Simulation summary

Ge3Si7 (Cm), -0.8% uniaxial strain along [010]; GFN1-xTB (tight binding) (remark: doubtful: the gap is so narrow that the bands may be inverted); hole mass (harmonic mean over directions): 0.236 m_e
HfZr2TiN4 (Cm); SevenNet-l3i5 (machine-learned potential); bulk modulus: 257 GPa
Bi2FeAlO6 (R3), +2.4% uniaxial strain along [1-100]; HSE06 (remark: not the ground state; doubtful: the step to a band edge, which was taken from another method's bands, may not hold here); calculated band gap: 3.11 eV
NiCu8Sn3 (I-4m2); PBE; density of states within about 0.4 eV of the Fermi level: 0.280 states/eV per atom
Ge3Sb2S3Te3 (Cm), -1.5% biaxial strain in the (100) plane; r²SCAN; energy relative to the unstrained cell: 2.825 meV/atom; mean in-plane stress, positive in tension: -1.033 GPa
SnSO4 (Pnma), at 9 GPa; r2SCAN+rVV10; volume: 11.7 Å³/atom [experiment: SnSO4 (Pnma) at ambient pressure: volume 13.87 Å³/atom (diffraction)]
WCrS2Se2 (P3m1); rev-vdW-DF2; lattice constant a: 3.181 Å; lattice constant c: 12.58 Å; density: 6.901 g/cm³; mean distance to the nearest neighbour: 2.403 Å; shortest distance from S to its first shell of neighbours: 2.315 Å; longest distance from S to its first shell of neighbours: 2.412 Å
WNbMo2 (P2/m), on the lattice of TaNbMo2; PBEsol; mean distance to the nearest neighbour: 2.739 Å; mean distance from the W site to its 8 nearest neighbours: 2.764 Å
vanadium(IV) sulfide (VS2) (P-3m1); PET-MAD-S 1.6 (machine-learned potential) (remark: doubtful: it includes the strain energy of another functional's geometry); formation energy: -1.00 eV/atom
TiMo5 (P4/mmm), -1% uniaxial deformation along [100]; PBE; volume: 15.7 Å³/atom
HfVO4 (Pc), under biaxial strain of -3% in the (001) plane; HSE06; calculated band gap: 2.45 eV
EuGa2S2Se2 (Pm); PET-OMat-S (machine-learned potential) (remark: without LO-TO splitting); highest zone-center phonon: 355 cm-1
YSc3InN5 (Imm2); SCAN; electron effective mass: 0.34 m_e
W3MoTe8 (P-6m2); GLLB-SC; hole mass (harmonic mean over directions): 0.492 m_e
TiMn3Ag2O8 (Cmc21); PBE+U; volume: 12.2 Å³/atom
Cd2HfZrO6 (I4/m); vdW-DF-cx (remark: doubtful); hole mass (harmonic mean over directions): 2.573 m_e
HfSnO4 (P-4m2), under 5 GPa; PBEsol; lattice constant a: 3.536 Å; lattice constant c: 5.229 Å; density: 9.176 g/cm³; mean distance to the nearest neighbour: 2.031 Å
cubic cobalt zirconium hexafluoride, under biaxial strain of +2% in the (110) plane; PET-OMat-S (machine-learned potential); volume: 17.2 Å³/atom [experiment: unstrained CoZrF6 (Fm-3m): volume 15.93 Å³/atom (diffraction)]
LiLaMo2O8 (I-4); PBEsol; density: 4.920 g/cm³; mean distance to the nearest neighbour: 1.889 Å; lattice constant a: 5.273 Å; lattice constant c: 11.31 Å; mean distance from the Mo site to its 4 nearest neighbours: 1.780 Å
InBPSb (R3m); r²SCAN; elastic Debye temperature: 360.7 K
Hf2ZrCN2 (Imm2); PBE; density of states within about 0.2 eV of the Fermi level: 0.268 states/eV per atom
calcium titanium trioxide (CaTiO3) (P4mm); MACE-MPA-0 (machine-learned potential); formation energy: -3.26 eV/atom [experiment: CaTiO3 (Pnma): formation enthalpy -397.4 kcal/mol]
CdHgSe2 (R3m), constrained to the CdHgS2 lattice; PBE; mean distance to the nearest neighbour: 2.575 Å; mean distance from the Se site to its 4 nearest neighbours: 2.580 Å
elemental rubidium (Rb) (Im-3m); r2SCAN+D3(BJ)+SOC; elastic constant C44: 1.91 GPa; Poisson's ratio (Hill average): 0.333 [experiment: C44 1.71 GPa (cubic, single crystal, 170 K), Poisson's ratio 0.29 (bcc)]
CdZn2S3 (P3m1), -1.5% uniaxial strain along [11-20]; HSE06@PBE; calculated band gap: 2.32 eV
1T-HfS2 (P-3m1); r2SCAN+rVV10; volume: 22.3 Å³/atom
La2ScGaO6 (Fm-3m), under 10 GPa; PBEsol; lattice constant a: 7.759 Å; density: 6.946 g/cm³; mean distance to the nearest neighbour: 2.075 Å; shortest distance from La to its first shell of neighbours: 2.744 Å; longest distance from La to its first shell of neighbours: 2.744 Å; change in volume: -4.765 %
zinc-blende cadmium(II) telluride, +2.4% uniaxial deformation along [001]; PBEsol; lowest optical phonon at the zone centre (negative if imaginary): 140.2 cm⁻¹
HfTi2SiO8 (Pm), +3% uniaxial deformation along [010]; PBEsol; calculated smallest direct gap: 1.774 eV
Mn3Ni3SbP2 (P-6); PBEsol (remark: doubtful: it includes the strain energy of another functional's geometry); formation energy: -0.39 eV/atom
GeSi3 (Pmn21), +1.5% biaxial strain in the (001) plane; r²SCAN; volume: 21.1 Å³/atom
ScLaAl2O6 (P-3m1); MACE-MPA-0 (machine-learned potential); lowest optical phonon at the zone centre (negative if imaginary): 106.0 cm⁻¹